Simulation summary

Cu2 Mg1 S3 Se1 Si1 (space group Cm) was studied in r2SCAN+rVV10, where its volume equals 19.1 Å³ per atom. Within r2SCAN, Fe9 Nb2 Y1 (space group R-3m) is found to have a volume of 14.0 Å³ per atom. Experimentally, Mg2GeO4 (Fd-3m) has a volume of 10.01 Å³/atom (diffraction). Within r2SCANh, spinel Mg2GeO4 is found to have a volume of 9.9 Å³ per atom. Within r2SCAN, Ag2 Ge1 Te4 Zn1 (space group I-4) is found to have a volume of 30.5 Å³ per atom. As4 Cu6 Sr1 (space group I4/mmm) was studied in r2SCAN, where its volume equals 16.7 Å³ per atom. Within r2SCAN, Al8 Fe4 Sc1 (space group I4/mmm) is found to have a volume of 14.2 Å³ per atom. Experiment gives InTaO4 (P2/c) a volume of 11.98 Å³/atom (diffraction). wolframite InTaO4 (space group P2/c) was studied in r2SCAN, where its volume equals 12.1 Å³ per atom. Al1 Os1 (space group Pm-3m) was studied in r2SCAN, where its volume equals 13.5 Å³ per atom. In the lab, Ho2 O2 Se1 (P-3m1) shows a volume of 16.98 Å³/atom (diffraction). Ho2 O2 Se1 (space group I4/mmm) was studied in r2SCAN, where its volume equals 17.2 Å³ per atom. Cu2 O2 Sr1 (space group I4_1/amd) was studied in r2SCANh, where its volume equals 14.6 Å³ per atom. Ba2 N1 Na1 (space group R3m) was studied in r2SCAN, where its volume equals 36.6 Å³ per atom. In experiments on Fe3Si (Fm-3m), the volume is 11.24 Å³/atom (diffraction). Within OFR2, Fe3Si (space group Fm-3m) is found to have a volume of 10.6 Å³ per atom. Within r2SCAN, Mo1 N2 Ti1 (space group Pmmn) is found to have a volume of 9.7 Å³ per atom. Experiment gives Rb2LiNbS4 (P-1) a volume of 27.91 Å³/atom (diffraction). Rb2LiNbS4 (space group Fddd) was studied in r2SCAN+rVV10, where its volume equals 28.8 Å³ per atom. ordered Zr0.5Ti0.5W2 (space group F-43m) was studied in r2SCAN, where its volume equals 17.9 Å³ per atom. Within OFR2, Al1 Hf1 Zn1 (space group Imma) is found to have a volume of 16.2 Å³ per atom.